Q: What does DFT (PBEsol) give for tetragonal ordered PtIn0.75Ga0.25 in I4/mmm?
A: The volume per atom is 16.8 Å3/atom.

Q: What does PET-MAD-S 1.6 (machine-learned potential) give for orthorhombic Sn2InAu4Ag in Pmm2 (remark: doubtful: it relaxed to a cell whose proportions differ from the given one's by over 8%)?
A: The volume per atom is 21.1 Å3/atom.

Q: What does rVV10 give for monoclinic C6H14Cl4CoSb2 in P21/c?
A: The volume per atom is 12.9 Å3/atom.

Task: estimate the DFT (PBEsol) result for ZrScNi7 in Cm.
Answer: volume per atom 12.4 Å3/atom

Q: What does rVV10 give for UCo6Ge6 in P6/mmm?
A: The volume per atom is 14.0 Å3/atom.

Q: What does rev-vdW-DF2 give for CO in Pnma (at 0.5 GPa)?
A: The volume per atom is 18.8 Å3/atom.

Task: estimate the DFT (r2SCAN) result for rhombohedral Zn2Au4ScMg in R-3m (R-3m ordered phase, 50% dissimilar pairs).
Answer: volume per atom 17.1 Å3/atom

Q: What does DFT (PBEsol) give for Mg5ZnSTe5 in P3m1?
A: The volume per atom is 30.4 Å3/atom.

Task: estimate the DFT (PBEsol) result for hexagonal HgRbNO3Cl2 in P63/mmc.
Answer: volume per atom 20.7 Å3/atom

Task: estimate the PET-MAD-S 1.6+D3(BJ) (machine-learned potential) result for orthorhombic NbScF8 in Amm2.
Answer: volume per atom 11.8 Å3/atom

Q: What does HISS give for LaMn2SiGeC in P4mm?
A: The volume per atom is 16.6 Å3/atom.

Task: estimate the SevenNet-0 (machine-learned potential) result for tetragonal ordered TiTa0.5Nb0.5Co6 in P4/mmm (uniaxial strain ∥ [100]: +0.8%).
Answer: volume per atom 11.9 Å3/atom

Task: estimate the PET-OMat-S+D3(BJ) (machine-learned potential) result for K5AgO2Se in P4/mmm (+2% uniaxial strain along [001]).
Answer: volume per atom 28.4 Å3/atom

Task: estimate the MACE-MPA-0 (machine-learned potential) result for AgIn2LaBi2 in P-3m1.
Answer: volume per atom 28.7 Å3/atom

Task: estimate the DFT (PBEsol) result for orthorhombic Cu2AgRh in Pmm2.
Answer: volume per atom 13.3 Å3/atom

Q: What does DFT (PBEsol) give for hexagonal zinc monosulfide in P63/mmc?
A: The volume per atom is 19.2 Å3/atom.
In the lab, ZnS (10-layer polytype, P63mc) shows a volume of 19.76 Å³/atom (diffraction).

Task: estimate the rVV10 result for C4H9NO4Se in Pc (at 3 GPa) (remark: doubtful: the cell isn't fully relaxed).
Answer: volume per atom 8.7 Å3/atom

Task: estimate the DFT (PBEsol) result for hexagonal Mo3Ge in P63/mmc.
Answer: volume per atom 15.0 Å3/atom

Task: estimate the PET-OMat-S+D3(BJ) (machine-learned potential) result for orthorhombic ordered ZrI2.5Br0.5 in Amm2.
Answer: volume per atom 35.6 Å3/atom

Task: estimate the rVV10 result for triclinic C16H4Cl4N4 in P-1 (P = 2 GPa).
Answer: volume per atom 11.3 Å3/atom
As measured, C16H4Cl4N4 (P-1) at ambient pressure has a volume of 12.89 Å³/atom (296 K, diffraction).

Task: estimate the hybrid DFT (HSE06) result for delafossite CoPdO2 in R-3m (uniaxial strain ∥ [0001]: +2%).
Answer: volume per atom 10.3 Å3/atom

Q: What does DFT (r2SCAN) give for rhombohedral zinc metagermanate in R-3c?
A: The volume per atom is 9.5 Å3/atom.

Task: estimate the DFT (PBEsol) result for Au4In3Sb in Fmmm.
Answer: volume per atom 22.3 Å3/atom

Task: estimate the DFT (r2SCAN) result for monoclinic ordered Ba0.5Sr0.5In2O4 in Pm.
Answer: volume per atom 15.3 Å3/atom